Computed values

r2SCAN meta-GGA run on Ti2W2AlC3 (titanium tungsten aluminum carbide) in P3m1, no. 156 finished: lattice parameter a = 3.048 Å, c-axis lattice parameter = 23.72 Å, crystallographic density Dx = 9.165 g cm⁻³, mean distance to the closest neighbouring atom = 2.211 Å, distance from aluminum to the closest atom in its first coordination shell = 2.780 Å, maximum first-shell bond length around aluminum = 3.048 Å
MACE-MPA-0 (machine-learned potential) run on Fe8PtNi3 in P-3m1, +0.75% uniaxial strain along [0001] finished: volume = 12.4 Å3/atom
DFT (PBEsol) run on rubidium tetrabromopalladate in P4/mmm, no. 123, using the K2PdBr4 cell parameters (remark: without LO-TO splitting) finished: ω_max(Γ) = 258 cm^-1
PET-OMat-S (machine-learned potential) run on CrTi6C4Si in P-6m2, no. 187 finished: Voigt–Reuss–Hill shear modulus = 107.6 GPa, isotropic Young's modulus in the Voigt–Reuss–Hill (VRH) scheme = 273.7 GPa, single-crystal elastic constant C11 = 347.8 GPa, single-crystal elastic constant C12 = 118.4 GPa, single-crystal elastic constant C13 = 124.0 GPa, single-crystal elastic constant C33 = 372.6 GPa
DFT (PBE) run on Zn2SeTe in P3m1, no. 156 finished: crystallographic density Dx = 5.310 g cm⁻³, mean distance to the closest neighbouring atom = 2.532 Å, lattice parameter a = 4.201 Å, c-axis lattice parameter = 6.900 Å, minimum Zn–neighbor distance d_min = 2.482 Å
PET-OMat-S (machine-learned potential) run on SrCaAl2O6 (strontium calcium aluminum oxide) in P4/mmm, no. 123, P = 6 GPa finished: volume = 10.6 Å3/atom
rev-vdW-DF2+U run on ZnCdO2 (zinc cadmium oxide) in P4/mmm, no. 123, (100) plane strained biaxially by +1.2% finished: volume = 11.7 Å3/atom
PET-OMAD-S (machine-learned potential) run on TiMoAl4 intermetallic in Amm2, no. 38 finished: E_form = -0.30 eV atom⁻¹
PET-OMAD-S (machine-learned potential) run on LiCaAgAl intermetallic in F-43m, no. 216 finished: isotropic aggregate VP = 3.940 km s⁻¹, shear sound speed (polycrystalline) = 1.698 km s⁻¹, Debye temperature from elastic constants = 212.9 K
r2SCAN meta-GGA run on In4Al2As3Sb3 in C2, no. 5 finished: directional harmonic mean hole mass ⟨1/mh*⟩⁻¹ = 0.101 m0
PET-MAD-S 1.6 (machine-learned potential) run on rocksalt magnesium sulfide in Fm-3m, no. 225 finished: volume = 17.6 Å3/atom; vs measured: volume 17.61 Å³/atom (diffraction)
DFT (PBEsol) run on 8H-SiC in P63mc, +1.6% biaxial strain in the (10-10) plane finished: volume = 10.6 Å3/atom; vs measured: unstrained SiC (8-layer polytype, P63mc): volume 10.34 Å³/atom (diffraction)
DFT-LDA run on Ti3Ni4 intermetallic in R-3, no. 148, applied [11-20]–[1-100] shear of +2.25% finished: density of states within about 0.4 eV of the Fermi energy = 0.902 states/eV per atom
WC run on hcp copper in P63/mmc, no. 194, (11-20) plane strained biaxially by -1.2% finished: volume = 11.4 Å3/atom; vs measured: unstrained Cu (Fm-3m): volume 11.81 Å³/atom (diffraction)
rigid-ion Morse (force field) run on MgCr2O4 in I41/amd (remark: doubtful) finished: bulk modulus K = 182 GPa; vs measured: MgCr2O4 (spinel, Fd-3m): bulk modulus 189 GPa
r2SCAN meta-GGA run on Y3GaP4 in Pm-3m, on the lattice of Y3InP4 finished: bulk modulus K = 77 GPa